crystal  symmetry  case  functional  remark  result  measured
monoclinic WNiO4  -  -  HSE06  not the ground state  calculated widest gap near the Fermi level 3.642 eV; calculated gap between filled and empty levels 3.642 eV; largest spin moment on one atom 1.757 μB  band gap 2.97 eV (wolframite), ordered moment 2.25 μB (single crystal, for Ni, single-crystal neutron diffraction)
CuBa2O3  #71  N substitutional on O (next to 1 Cu), doped with 16.7% nitrogen  r2SCAN+SOC  -  density of states within about 0.4 eV of the Fermi level 0.281 states/eV per atom  -
CuAu3  #139  (100) surface, 4.0 Å thick  HSE06  doubtful: it includes the strain energy of another functional's geometry  surface energy 1.10 J/m2  -
Hf3PdNi2Al3  P-62m  -  r2SCAN+rVV10  -  density of states within about 0.2 eV of the Fermi level 0.355 states/eV per atom  -
MnCO3  #13  Ge substitutional on C, on 1 of 6 sublattice sites  r2SCAN  not the ground state  substitution energy 0.99 eV  -
ordered Ag2Al0.5Ga0.5  #26  -  WC  -  calculated band gap 0.00 eV  -
Al2Fe3Ti  #123  -  mBEEF  -  net moment 0.24 μB/atom  -
Sb2SSe2  R3m  -  TASK  -  hole mass (harmonic mean over directions) 0.833 m_e  -
Co7Cr  #187  neutral Co vacancy (site 3 of 3), supercell of 24 atoms  PBEsol+DMFT  -  largest lasting moment of a d shell in the paramagnet 0.687 μB; largest instantaneous moment of a d shell 2.196 μB  -
Ga2La5  #72  -  MACE-MPA-0 (machine-learned potential)  -  volume 30.3 Å³/atom  -
Ca5SrS6  #12  Sb substitutional on S (site 1 of 2), on 1 of 18 sublattice sites  HSE06  -  substitution energy 4.42 eV  -
Sn2In6Mg  #164  (11-20) surface, 7.8 Å thick  HSE06  doubtful: it includes the strain energy of another functional's geometry  surface energy 0.32 J/m2  -
W14TaZr  #65  neutral W vacancy (site 2 of 6), supercell of 32 atoms  r2SCAN  -  density of states within about 0.4 eV of the Fermi level 0.502 states/eV per atom  -
FeHf6Ge2  #157  -  r2SCAN  -  density of states within about 0.4 eV of the Fermi level 0.921 states/eV per atom  -
Sn4S5  #87  (001) surface, 8.3 Å thick  HSE06  -  density of states within about 0.2 eV of the Fermi level 0.341 states/eV per atom  -
AuNb8  #139  -  LDA  -  density of states within about 0.2 eV of the Fermi level 0.893 states/eV per atom  -
Sn2VTaSe8  #2  -  HISS  -  net moment 0.17 μB/atom  -
VTiMnSe4  #1  Cd substitutional on Ti, on 1 of 4 sublattice sites  SCAN+rVV10  -  net spin moment of the cell 0.002 μB; largest spin moment on one atom 4.373 μB  -
IrV3  #225  -  vdW-DF-cx  doubtful: it includes the strain energy of another functional's geometry  energy of formation -0.41 eV/atom  -
Sn3In5Au4Pd2  #1  -  PET-OMAD-S (machine-learned potential)  -  energy of formation -0.27 eV/atom  -
YHBrI  P-6m2  neutral Y vacancy (site 1 of 2), 32-atom cell  r2SCAN+D3(BJ)  -  net spin moment of the cell 0.936 μB; largest spin moment on one atom 0.105 μB  -
AlIn3N3P  #156  C substitutional on N (next to 1 Al), on 1 of 12 sublattice sites  r2SCAN  -  substitution energy 2.33 eV  -
Eu  P63/mmc  -  SevenNet-l3i5 (machine-learned potential)  -  volume 43.4 Å³/atom  Eu (Im-3m): volume 48.86 Å³/atom (diffraction)
Ag2Bi2O2SSe  P4mm  P substituting for S, 1 in 4  EV93  doubtful  net spin moment of the cell 0.978 μB  -
YB6  #221  Mg substitutional on Y, on 1 of 8 sublattice sites  PET-OMat-S (machine-learned potential)  -  substitution energy 2.63 eV  -
Ti4MoBi  C2/m  -  rev-vdW-DF2  -  density of states within about 0.4 eV of the Fermi level 0.917 states/eV per atom  -
TiCrCo2  P4/mmm  neutral Co vacancy, 32-atom cell  LDA  -  density of states within about 0.4 eV of the Fermi level 0.927 states/eV per atom; spin polarisation near the Fermi level 45.96 %; net spin moment of the cell 29.12 μB; largest spin moment on one atom 2.411 μB  -
HfCo2Si2  #139  Cu substitutional on Si, on 1 of 10 sublattice sites  PBEsol  -  substitution energy 2.26 eV  -
Al4Zn3Ba  #123  Sn substitutional on Al, on 1 of 16 sublattice sites  PBEsol  -  density of states within about 0.4 eV of the Fermi level 0.334 states/eV per atom  -
LaMnAl11  P-1  Hg substituting for Al (next to 10 Al), 1 in 22  optB88-vdW  -  density of states within about 0.4 eV of the Fermi level 0.472 states/eV per atom  -
Al5Au5Sr2  #47  Ga substitutional on Al (next to 3 Al and 5 Au), on 1 of 10 sublattice sites  r2SCAN  -  density of states within about 0.4 eV of the Fermi level 0.355 states/eV per atom  -
PdSr3Ba2  #71  (100) surface, 11.0 Å thick  r2SCAN+SOC  doubtful: it includes the strain energy of another functional's geometry  surface energy 0.48 J/m2  -